DFT results

NiAgTe (P4/nmm, no. 129)
functional: HISS
volume: 18.3 Å³/atom

CdZn$_{3}$Se$_{4}$ (P$\bar{4}$3m, no. 215)
functional: r²SCAN
volume: 24.2 Å³/atom

Sr$_{2}$ThLi$_{2}$Se$_{5}$ (C2/m, no. 12)
functional: r²SCAN+SOC
volume: 26.4 Å³/atom

Y$_{2}$SbSe (P4/mmm, no. 123)
functional: DFT-LDA
volume: 25.4 Å³/atom

CsTlSnCl5Br (Imm2)
functional: mBEEF
volume: 32.7 Å³/atom

La$_{2}$CuZn (Pmm2, no. 25)
functional: GGA-PBEsol
volume: 23.1 Å³/atom

GeSi$_{7}$ (P$\bar{4}$m2, no. 115)
functional: GGA-PBEsol
volume: 20.3 Å³/atom

Ta2Mo3Ni (R-3m)
functional: MACE-MPA-0 (machine-learned potential)
volume: 16.0 Å³/atom

MgLaAl$_{2}$ (P4/mmm, no. 123)
functional: SCAN
volume: 23.5 Å³/atom

BeGaAlSe4 (I-4), +1.6% biaxial strain in the (001) plane
functional: HSE
volume: 22.9 Å³/atom

WTa$_{2}$Mo$_{3}$ (Cmm2, no. 35)
functional: r²SCAN+SOC
volume: 16.4 Å³/atom

Ti$_{2}$RuZn (P4/mmm, no. 123), +1% axial strain in the [001] direction
functional: HSE
volume: 14.8 Å³/atom

AlS (P6$_{3}$/mmc, no. 194), 6 GPa
functional: PET-OMAD-S+D3(BJ) (machine-learned potential)
volume: 18.3 Å³/atom

NiSn$_{4}$ (I4/mmm, no. 139), (001) in-plane biaxial strain of +2.4%
functional: GGA-PBEsol
volume: 24.1 Å³/atom

ZnGe$_{4}$O$_{9}$ (C2, no. 5)
functional: r²SCAN+rVV10
volume: 11.4 Å³/atom

InGa2AlSb4 (P-42m), -1% biaxial strain in the (001) plane
functional: GGA-PBEsol
volume: 29.8 Å³/atom

ZrTiSi$_{2}$O$_{8}$ (Immm, no. 71)
functional: WC
volume: 9.8 Å³/atom

WCu$_{2}$Ni (Pmmm, no. 47)
functional: HSE
volume: 12.5 Å³/atom

Mg$_{4}$SnSe$_{2}$Te$_{3}$ (R3m, no. 160), (0001) in-plane biaxial strain of +2%
functional: HISS+SOC
volume: 25.7 Å³/atom

BaO$_{3}$ (Aea2, no. 41), 2.5 GPa
functional: PBE0+SOC
volume: 16.1 Å³/atom

δ′-NbN, +0.8% axial strain in the [0001] direction
functional: GGA-PBEsol
volume: 10.5 Å³/atom
lab value: unstrained NbN (P63/mmc): volume 10.55 Å³/atom (diffraction)

ScSb$_{3}$Se$_{4}$TeS (Pm, no. 6)
functional: DFT-LDA
volume: 25.4 Å³/atom

Be4CdS5 (I-4m2)
functional: GGA-PBEsol
volume: 16.0 Å³/atom

K$_{2}$Li$_{2}$SrP$_{2}$ (R$\bar{3}$m, no. 166)
functional: MACE-MPA-0 (machine-learned potential)
volume: 30.6 Å³/atom

K2NaAg3Sb2 (R-3m)
functional: GGA-PBEsol
volume: 28.8 Å³/atom

TaMn$_{4}$Ru (F$\bar{4}$3m, no. 216), (111) in-plane biaxial strain of +1%
functional: BEEF-vdW
volume: 12.6 Å³/atom

HfTiInAl (P4mm, no. 99)
functional: MS2
volume: 18.4 Å³/atom

IrAgCu$_{3}$ (Cm, no. 8)
functional: HSE12s
volume: 13.7 Å³/atom

NiAu$_{3}$ (I4/mmm, no. 139)
functional: OFR2
volume: 15.5 Å³/atom

NiAg$_{2}$ (I4/mmm, no. 139)
functional: BEEF-vdW
volume: 15.9 Å³/atom

TaNbInC (P$\bar{3}$m1, no. 164)
functional: HSE
volume: 15.5 Å³/atom

rutile GeO$_{2}$
functional: PET-OMAD-S+D3(BJ) (machine-learned potential)
volume: 9.3 Å³/atom
lab value: volume 9.21 Å³/atom (diffraction)